Computed values

zinc-blende indium phosphide in F$\bar{4}$3m, (110) slab, 12.6 Å thick
functional: PBE
calculated band gap: 1.0 eV
observed: bulk InP (zinc blende, F-43m): band gap = 1.34 eV (300 K)

In5GaSe6 in Cm
functional: PET-OMAD-S+D3(BJ) (machine-learned potential)
G$_{VRH}$: 18.76 GPa
polycrystalline Young's modulus (Hill): 47.88 GPa
Poisson's ratio from the Hill-averaged bulk and shear moduli: 0.276

PdPtGeSi in Cm
functional: MACE-MPA-0 (machine-learned potential)
formation energy from the elements: -0.6 eV per atom

MnFe2Co in P3m1
functional: PET-OMat-S (machine-learned potential)
G$_{VRH}$: 129.2 GPa
polycrystalline Young's modulus (Hill): 288.1 GPa
elastic constant C$_{11}$: 294.9 GPa
elastic constant C$_{12}$: 32.37 GPa
elastic constant C$_{13}$: 26.55 GPa
elastic constant C$_{33}$: 368.0 GPa

MgZn$_2$O$_3$ in P31m, neutral zinc vacancy (V$_{Zn}$) (site 2 of 2), 36 atoms/cell
functional: PBE
cell spin magnetic moment: 0.000 Bohr magnetons
largest local spin magnetic moment μ$_{spin}$: 0.000 Bohr magnetons

InAlN$_2$ in Pna2$_1$
functional: r2SCAN
mean atomic volume: 13 Å^3/atom

Mg$_2$ClBr$_3$ in P2/m
functional: SevenNet-0+D3(BJ) (machine-learned potential)
compression modulus: 17 GPa

Ba2ZrPbO6 in I4/m, N substituting for O (4-fold site), 8.33% N
functional: r2SCAN
calculated largest eigenvalue gap in the neighborhood of the Fermi level: 0.930 eV
calculated gap between the highest occupied and lowest unoccupied levels: 0.930 eV

Li$_2$VAlO$_4$, slab model of the (100) surface, film thickness ~10 Å, plane indexed on the ordered lattice, Cr replacing the outermost V atoms
functional: r2SCAN
magnetic moment per atom: 0.3 Bohr magnetons per atom

α-quartz silica
functional: r2SCAN
mean atomic volume: 13 Å^3/atom
observed: volume = 12.62 Å³/atom (diffraction)

Hg2ZnTe3 in P1, Bi substituting for Te (site 3 of 6), 1 in 12
functional: RPBE
calculated gap between the highest occupied and lowest unoccupied levels: 0.000 eV

aluminum in Fm$\bar{3}$m, (001) slab, 6.0 Å thick
functional: PBE
specific surface energy: 0.9 J m⁻²
observed: Al (Fm-3m): mean surface energy = 0.98 J/m²

gallium(II) sulfide in R$\bar{3}$m, free-standing 2D crystal, N = 2 layers
functional: r2SCAN+rVV10
electron affinity: 3.8 eV

Ga$_2$AlP$_3$ in P3m1, tin dopant on a gallium site (Sn$_{Ga}$) (site 1 of 2), on 1 of 8 sublattice sites
functional: SCAN
remark: doubtful: it includes the strain energy of another functional's geometry
substitutional energy: 2.0 eV

Sn$_2$S$_3$Te in R$\bar{3}$m, neutral sulfur vacancy (V$_{S}$), vs. pure elements, 24 atoms/cell
functional: SevenNet-l3i5 (machine-learned potential)
defect formation enthalpy ΔH$_f$: 0.5 eV

In$_2$Al$_2$BAs$_5$ in Cm, (010) slab, 6.0 Å thick
functional: HSE06@PBE
calculated band gap: 0.8 eV